Calculated properties

With PBE, we obtain for tetragonal CoCr2P [I-42m, #121] a mean atomic volume of 11.2 Å^3/atom.
With r2SCAN, we obtain for orthorhombic rubidium strontium fluoride [Pnma, #62] a mean atomic volume of 18.8 Å^3/atom.
Calculations on NaMnPO4·3H2O [P3] with r²SCAN+U+rVV10 yield a mean atomic volume of 8.3 Å^3/atom.
Calculations on Ba2Ni2Cl [P-6m2] with r2SCAN yield a mean atomic volume of 27.1 Å^3/atom.
With r2SCAN, we obtain for tetragonal Sn2Hg2Ba [P42/mnm, #136] a mean atomic volume of 29.9 Å^3/atom.
Calculations on boron oxide-I (spin-paired calculation) with r2SCAN yield a mean atomic volume of 9.1 Å^3/atom. When B2O3 (P3121) is measured, the volume is 9.05 Å³/atom (diffraction).
Calculations on Mg3Ti4Nb2N9 [I41/a] with r2SCAN yield a mean atomic volume of 9.9 Å^3/atom.
With r2SCAN, we obtain for Gd2ScH3S3 [P-62m] a mean atomic volume of 14.6 Å^3/atom.
Calculations on trigonal Zr5Tl2Se8Br6 [P-3, #147] with r²SCAN+rVV10 yield a mean atomic volume of 28.7 Å^3/atom.
Calculations on KAl(SO4)2 [P-3] with r²SCAN+rVV10 yield a mean atomic volume of 12.4 Å^3/atom. As measured, KAl(SO4)2 (P321) has a volume of 12.72 Å³/atom (diffraction).
With r2SCAN, we obtain for orthorhombic ZnCu4La [Cmmm, #65] a mean atomic volume of 16.0 Å^3/atom.
Calculations on TaVSi [Pnma] with r2SCAN yield a mean atomic volume of 14.5 Å^3/atom.
Calculations on cubic PdIrCo6 [Fm-3m, #225] with PBE yield a mean atomic volume of 12.1 Å^3/atom.
With r2SCAN, we obtain for C36 Cr2Ti [P63/mmc, #194] a mean atomic volume of 13.2 Å^3/atom. As measured, it has a volume of 14.05 Å³/atom (diffraction).
Calculations on monoclinic RePb2CsO6 [P21/m, #11] with r2SCAN yield a mean atomic volume of 22.6 Å^3/atom.
With r2SCAN, we obtain for orthorhombic Pd2Ni5Lu12 [Imm2, #44] a mean atomic volume of 21.6 Å^3/atom.